Simulation summary

LiTl₂NbS₄ (space group Fddd) by r2SCAN+rVV10 → formation energy -0.92 eV/atom
Sr3Cu8Sn4 (space group P63mc) by RPBE → adsorption energy of H by RPBE -0.49 eV
NaInSe₂ (space group R3̄m) by r2SCANh → formation energy -1.04 eV/atom
CrGeTe₃ (chromium germanium telluride) (space group R3̄) by r²SCAN → volume 29.9 Å³/atom; vs experiment: volume 27.36 Å³/atom (270 K, diffraction)
CeRh₂As₂ (space group P4/nmm) by r²SCAN → density 9.01 g/cm³, energy above competing phases 0 meV/atom, cohesive energy 5.15 eV/atom, states at Fermi level 0.61 per eV per atom
CaGeO3 perovskite (space group Pnma), interstitial O by the study of a defect (r2SCAN, against HSE06's band edges) → defect's formation energy in mid-gap, under the growth that favours it 3.71 eV, interstitial's formation energy in mid-gap, from its element 2.61 eV
SrSc₂O₄ (strontium scandate) (space group Cmcm) by r²SCAN → density 4.56 g/cm³, energy above competing phases 32 meV/atom, cohesive energy 6.63 eV/atom; vs experiment: SrSc2O4 (Pnma): density 4.59 g/cm³
TeSe (space group P1) by r²SCAN → volume 32.4 Å³/atom
HoInS₂ (space group R3̄m) by r2SCAN+rVV10 → density 5.73 g/cm³, energy above competing phases 65 meV/atom
Cu₂ZnSiTeSe₃(001) slab (space group Cm) by r²SCAN (remark: may be polar) → surface energy 0.87 J/m2
Na3InF6 (space group P21/c) by r2SCAN+rVV10 → formation energy -2.97 eV/atom
CsNd₂Ag₃Te₅(010) slab (space group Cmcm) by r2SCAN+rVV10 (remark: about 0.4 eV more on a face of like energy; 4f levels left out) → semilocal electron affinity 3.00 eV, semilocal ionisation energy 4.18 eV
CaNi3Al2 (space group P6/mmm) by r²SCAN → density 5.02 g/cm³, energy above competing phases 22 meV/atom, cohesive energy 4.34 eV/atom, states at Fermi level 0.29 per eV per atom
Dy3Mn2Co7 (space group R-3m), (10-11) surface by r²SCAN → surface energy 1.76 J/m2
Na₂Zn₂S₃ (space group P2₁/c) by the study of doping limits (r2SCAN+rVV10, against HSE06's band edges) → n-type doping limit below the conduction-band bottom 1.11 eV
FeCu₂Al₄ (space group I4/mmm) by r²SCAN → density 4.93 g/cm³, energy above competing phases 52 meV/atom, cohesive energy 4.04 eV/atom, states at Fermi level 0.30 per eV per atom
Ta₂NbC₂(011̄8) slab (space group R3̄m) by r²SCAN → work function 3.60 eV
Be₈Si₈Sb₁₅P (space group C2) by HSEsol → net magnetic moment 0.00 μB/atom
Sc5Cu2 (space group C2/c), (201) surface by r²SCAN → surface energy 1.45 J/m2
Ni₅Rh₄ (space group I4/mmm) by r²SCAN → bulk modulus 225 GPa
CaTaO2N (space group Pnma) by HSE → net magnetic moment 0.00 μB/atom
vysotskite (palladium sulfide), In_Pd by the study of a defect (r2SCAN, against HSE06's band edges) → defect's formation energy in mid-gap, under the growth that favours it -0.23 eV
BaGaN (space group P4/nmm), neutral V_N, under nitrogen-rich conditions by r²SCAN → formation energy 1.29 eV
TaW₃₁ (space group Fm3̄m) by r²SCAN → volume 15.9 Å³/atom